DFT results

Calculations on cubic YHF (F-43m) (4 GPa) with LDA (remark: doubtful) yield a lowest optical phonon at the zone centre (negative if imaginary) of 349.4 cm⁻¹.

With MACE-MPA-0 (machine-learned potential), we obtain for rhombohedral yttrium orthoaluminate (R-3c) a lowest optical phonon at the zone centre (negative if imaginary) of 50.44 cm⁻¹.

Calculations on tetragonal SnCdTe2 (P4/mmm) with r2SCAN yield a lowest optical phonon at the zone centre (negative if imaginary) of 23.20 cm⁻¹.

With PET-MAD-S 1.6+D3(BJ) (machine-learned potential), we obtain for trigonal In8Te2Se3S3 (P3m1) a lowest optical phonon at the zone centre (negative if imaginary) of 11.38 cm⁻¹.

Calculations on trigonal CuAl5 (P-3m1) (-4.5% [0001] uniaxial strain, lateral dimensions fixed) with PBEsol yield a lowest optical phonon at the zone centre (negative if imaginary) of 33.59 cm⁻¹.

Calculations on cubic Ca3ZnS4 (Pm-3m) with PBEsol yield a lowest optical phonon at the zone centre (negative if imaginary) of -136.5 cm⁻¹.

With PBE, we obtain for fluorite-type strontium fluoride a lowest optical phonon at the zone centre (negative if imaginary) of 195.2 cm⁻¹ and a mean electronic relative permittivity of 2.215. As measured, it has an electronic permittivity of 2.07 (on a single crystal).

Calculations on rock salt strontium telluride (-1.2% equibiaxial strain in (111)) with PBEsol yield a lowest optical phonon at the zone centre (negative if imaginary) of 121.9 cm⁻¹, a mean electronic relative permittivity of 6.264, a long-wavelength refractive index (mean over directions) of 2.503 and a birefringence (extraordinary less ordinary index) of 0.006. In experiments on unstrained SrTe (Fm-3m), the refractive index is 2.408 (at 589 nm).

With PET-MAD-S 1.6 (machine-learned potential), we obtain for Sn5C4Ge (Imm2) a lowest optical phonon at the zone centre (negative if imaginary) of 68.76 cm⁻¹.

Calculations on tetragonal Cd2HfSnO6 (P4/m) with MACE-MPA-0 (machine-learned potential) yield a lowest optical phonon at the zone centre (negative if imaginary) of -101.6 cm⁻¹.

With PBE+D3(BJ), we obtain for trigonal hafnium oxide (P-3m1) a lowest optical phonon at the zone centre (negative if imaginary) of 280.4 cm⁻¹, a mean electronic relative permittivity of 4.031, a long-wavelength refractive index (mean over directions) of 2.008 and a birefringence (extraordinary less ordinary index) of -0.547. Measurements on HfO2 (phase not stated) find an electronic permittivity of 4 (from refractive index squared) and a refractive index of 1.95 (infrared).

Calculations on LaYGa2O6 (P4/mmm) with MACE-MPA-0 (machine-learned potential) yield a lowest optical phonon at the zone centre (negative if imaginary) of -235.7 cm⁻¹.

Calculations on Na2TaNbO6 (P4/mmm) with PBE (remark: doubtful) yield a lowest optical phonon at the zone centre (negative if imaginary) of -159.8 cm⁻¹.

With PET-OMAD-S+D3(BJ) (machine-learned potential), we obtain for hexagonal InGaS2 (P6_3mc) (with the lattice vectors of InGaSe2) a lowest optical phonon at the zone centre (negative if imaginary) of 15.37 cm⁻¹.

Calculations on α-quartz SiO2 (P3221) (-3% biaxial strain in the (0001) plane, other dimensions held) with PBE yield a lowest optical phonon at the zone centre (negative if imaginary) of 129.9 cm⁻¹.

Calculations on hexagonal lutetium (P6_3/mmc) with PBEsol yield a lowest optical phonon at the zone centre (negative if imaginary) of 72.34 cm⁻¹.

Calculations on rhombohedral lanthanum scandate (R-3c) with PBEsol yield a lowest optical phonon at the zone centre (negative if imaginary) of -65.03 cm⁻¹, a mean electronic relative permittivity of 5.122, a long-wavelength refractive index (mean over directions) of 2.263 and a birefringence (extraordinary less ordinary index) of -0.108. Experimentally, LaScO3 (Pnma) has a refractive index of 2.15 (film, ellipsometry at 400 nm).

With rev-vdW-DF2, we obtain for hexagonal SnMoS4 (P-6m2) a lowest optical phonon at the zone centre (negative if imaginary) of 28.60 cm⁻¹.

Calculations on K2ClBr (R-3m) (+2.25% biaxial strain in the (0001) plane) with PBE yield a lowest optical phonon at the zone centre (negative if imaginary) of 76.35 cm⁻¹.

Calculations on trigonal Hg3SeTe2 (P3m1) with PET-MAD-S 1.6 (machine-learned potential) yield a lowest optical phonon at the zone centre (negative if imaginary) of 14.44 cm⁻¹.

With MACE-MPA-0 (machine-learned potential), we obtain for cubic CoCuAl4O8 (F-43m) a lowest optical phonon at the zone centre (negative if imaginary) of 146.5 cm⁻¹.

With CHGNet 0.3.0 (machine-learned potential), we obtain for orthorhombic SnSiO4 (Cmmm) (shear strain of +1.8% between the [100] and [001] directions) a lowest optical phonon at the zone centre (negative if imaginary) of 117.1 cm⁻¹.

Calculations on cubic perovskite RbZnF3 (Pm-3m) with PET-MAD-S 1.6 (machine-learned potential) yield a lowest optical phonon at the zone centre (negative if imaginary) of 124.6 cm⁻¹.

Calculations on HfSn2SiO8 (C2/m) with MACE-MPA-0 (machine-learned potential) yield a lowest optical phonon at the zone centre (negative if imaginary) of 100.7 cm⁻¹.